[r2SCAN+rVV10] Nb6CN2 in P312: V/N = 13.6 Å³/atom
[DFT-r2SCAN] Ti6SnO in P6_3/m: V/N = 15.9 Å³/atom
[DFT-r2SCAN] IrPtBe4 in F222: V/N = 10.2 Å³/atom
[DFT-r2SCAN] Hf6ZrSnO16 in P-42m: V/N = 14.0 Å³/atom
[r2SCAN+rVV10] cinnabar-type mercury(II) telluride: V/N = 30.8 Å³/atom; vs experiment: HgTe (F-43m): volume = 33.50 Å³/atom (diffraction)
[DFT-PBEsol] LiTa6C6F2 in P-4m2: V/N = 11.2 Å³/atom
[DFT-r2SCAN] CsBeP in P6_3/mmc: V/N = 24.3 Å³/atom
[DFT-r2SCAN] TiIr3Al2 in P4/mmm: V/N = 13.9 Å³/atom